Calculated properties

Al4Ga3PAs6 (Cm), +2% isotropic strain within the (100) plane
functional: PBE
V/N: 23.9 Å³ per atom

Ga2In3Sb3As2 (Imm2)
functional: PET-OMat-S (machine-learned potential)
V/N: 31.1 Å³ per atom

CdSnO2 (P4/nmm), at 0.5 GPa
functional: LDA
V/N: 15.0 Å³ per atom

GeBiSbTe4 (I-4m2)
functional: LDA
V/N: 31.5 Å³ per atom

MgCdSe2 (R3m)
functional: PBE
V/N: 28.2 Å³ per atom

AuCu3-type Ga3Sc
functional: LDA
V/N: 16.1 Å³ per atom
experiment: volume 17.17 Å³/atom (diffraction)

TaScO4 (P-4m2)
functional: LDA
V/N: 10.1 Å³ per atom

In2AlPSb2 (Cm), +1.6% biaxial strain in the (001) plane
functional: optB88-vdW
V/N: 31.2 Å³ per atom

ordered Hf0.375Ti0.625Si (Pm), +1% isotropic strain within the (001) plane
functional: PBE
V/N: 16.0 Å³ per atom

Ag5Sr (P6/mmm)
functional: AM05
V/N: 21.3 Å³ per atom
experiment: volume 21.47 Å³/atom (diffraction)

Ga2Ca5As6 (Pbam), -1.2% isotropic strain within the (100) plane
functional: PET-OMAD-S (machine-learned potential)
V/N: 22.8 Å³ per atom
experiment: unstrained Ga2Ca5As6 (Pbam): volume 23.90 Å³/atom (diffraction)

BiMn2SbO6 (R3)
functional: PBE
V/N: 12.7 Å³ per atom

In2GaN3 (Imm2)
functional: SevenNet-0 (machine-learned potential)
V/N: 14.6 Å³ per atom

Ga4InP3As2 (R3m), +1% uniaxial deformation along [0001]
functional: PET-OMAD-S (machine-learned potential)
V/N: 22.3 Å³ per atom

MgScGaO4 (R3m)
functional: r²SCAN
V/N: 11.3 Å³ per atom

WTe2 (Pa-3)
functional: rVV10
V/N: 25.9 Å³ per atom